Compound, Symmetry, Case, Functional, Remark, Result, measured
HgYO6I, "P312, no. 149", -, HSE06, -, calculated smallest direct gap 3.318 eV, -
FrCsTiCl6, F-43m, -, r2SCAN, -, static dielectric constant 6.0, -
TaRuNiCu, Pmmm, -1.6% biaxial strain in the (001) plane, HSE06, -, lowest optical phonon at the zone centre (negative if imaginary) 127.4 cm⁻¹, -
InBN2, "P-4m2, no. 115", -, HSE06, -, calculated smallest direct gap 1.989 eV, -
Ag2InBS4, I-4, "+3% biaxial strain in the (001) plane, other dimensions held", PBEsol, -, "energy relative to the unstrained cell 17.14 meV/atom; mean in-plane stress, positive in tension 4.345 GPa", -
NiIrMoW, "Pmmm, no. 47", -, HSE06, -, volume 13.8 Å³ per atom, -
Zn3CdBe3S7, "R3m, no. 160", -, r2SCAN, -, volume 18.1 Å³ per atom, -
ordered Ga0.5Al0.5P0.75As0.25, "P3m1, no. 156", -, PBEsol, -, formation energy -0.45 eV per atom, -
Sn2Ge2S2TeSe, Pm, -, vdW-DF3-opt1, -, volume 24.6 Å³ per atom, -
CuPdLaCa, "Amm2, no. 38", -, HSE12s, -, calculated band gap 0.00 eV, -
Al3PSb2, I-4m2, -1% biaxial strain in the (110) plane, vdW-DF-C09, -, volume 26.2 Å³ per atom, -
Y2B3C, "Imm2, no. 44", -, r2SCAN, without LO-TO splitting, highest zone-center phonon frequency 779 cm⁻¹, -
ordered ZnS0.5Se0.25Te0.25, "R3m, no. 160", -, LDA, -, density of states within about 0.2 eV of the Fermi level 0.186 states/eV per atom, -
ordered Hg0.25Cd0.75S0.25Se0.75, "Cm, no. 8", -, PBEsol, -, bulk modulus 54 GPa, -
GaAsO4, Cmmm, on the lattice of AlAsO4, PBEsol, -, lowest optical phonon at the zone centre (negative if imaginary) 77.79 cm⁻¹; mean electronic relative permittivity 4.367; long-wavelength refractive index (mean over directions) 2.090, -
YZnAsO, R-3m, on the lattice of YZnPO, PBEsol+U, -, calculated band gap 0.86 eV, unstrained YZnAsO (P4/nmm): band gap = 1.9 eV (optical)
CsAgCl2, P4/nmm, -, r2SCAN, -, formation energy -1.46 eV per atom, -
Au2MgBa, "R-3m, no. 166", -, PBEsol, -, elastic constant C13 28.52 GPa; elastic constant C33 63.93 GPa; elastic constant C44 18.87 GPa; Drude plasma energy (mean over directions) 4.878 eV; Drude plasma energy (in the basal plane) 5.441 eV; Drude plasma energy (along c) 3.490 eV, -
SnLaAl, "P4/nmm, no. 129", -, optB86b-vdW, -, density of states within about 0.2 eV of the Fermi level 0.671 states/eV per atom, -
PbSnTe2, R3m, -1.2% uniaxial strain along [1-100], HSE06, -, lowest optical phonon at the zone centre (negative if imaginary) 41.44 cm⁻¹, -
MoAs, "P-6m2, no. 187", -, N12, -, volume 15.4 Å³ per atom, -
Al3Cu2, "P-3m1, no. 164", lattice fixed to that of Ru2Al3, HSE06, -, calculated band gap 0.00 eV, -
hexagonal diamond Si, -, (0001) in-plane biaxial strain of -1.5%, CAM-B3LYP, -, volume 19.6 Å³ per atom, "unstrained Si (Fd-3m): volume = 20.02 Å³/atom (300 K, diffraction)"
Na3ZnF6, R3, -, PBEsol, -, bulk modulus 45 GPa, -